DFT results

ruthenium cobalt palladium silicide RuCoPd2Si8 [P2/m] by PET-OMat-S (machine-learned potential) (remark: doubtful: it relaxed to a cell whose proportions differ from the given one's by over 8%) => isotropic shear modulus μ (Hill approximation) 38.25 GPa, Young's modulus (Voigt–Reuss–Hill average) 105.1 GPa
intermetallic NbMoCu3Al3 [Pm] by PBE => a-axis lattice constant 7.688 Å, unit-cell edge length b 3.866 Å, c 7.831 Å, volumetric mass density 6.570 g/cm³, average nearest-neighbor distance ⟨dNN⟩ 2.645 Å, lattice parameter β (conventional cell) 90.38 degrees
Mg3Cd3SeTe5 [P3m1] by PBE => a-axis lattice constant 4.587 Å, c 22.46 Å, volumetric mass density 4.574 g/cm³, average nearest-neighbor distance ⟨dNN⟩ 2.792 Å, minimum first-shell distance around Cd 2.691 Å, longest Cd bond length in the first coordination shell 2.868 Å
CrN [I4/mmm], +1% biaxial strain in the (001) plane by revPBE => maximum local spin moment 2.000 μ_B [experiment: unstrained CrN (orthorhombic, Pnma): ordered moment = 2.4 μB (for Cr)]
In2GaSb2As [P3m1] by SevenNet-0 (machine-learned potential) => elastic tensor component C44 12.80 GPa
rock-salt ZrN by r2SCAN => mean atomic volume 12 Å3/atom [experiment: volume = 11.99 Å³/atom (diffraction)]
cadmium magnesium telluride CdMgTe2 [P3m1] by GW (G₀W₀@PBEsol) => calculated bandgap 2.2 eV
intermetallic MnFe6Pt [Cmmm], at 1.5 gigapascals by PBE => mean density of states in a window of roughly ±0.2 eV centred on EF 1.007 states/eV per atom, DOS spin polarization near EF 16.49 %, maximum local spin moment 2.492 μ_B
hcp Li, +1.2% isotropic strain within the (11-20) plane by optB88-vdW => mean atomic volume 20 Å3/atom [experiment: unstrained Li (P63/mmc): volume = 21.34 Å³/atom (78 K, diffraction)]
Pb2SSe [Amm2] by LDA => electron effective mass 0.15 m0
tungsten molybdenum sulfide WMoS4, sheet, -0.5% in-plane biaxial strain by PBE => average nearest-neighbor distance ⟨dNN⟩ 2.411 Å, vertical distance between the top and bottom atoms 3.146 Å, minimum first-shell distance around S 2.409 Å, longest S bond length in the first coordination shell 2.416 Å
wurtzite GaN [P63mc] by PBEsol => mean atomic volume 11 Å3/atom [experiment: volume = 11.52 Å³/atom (diffraction)]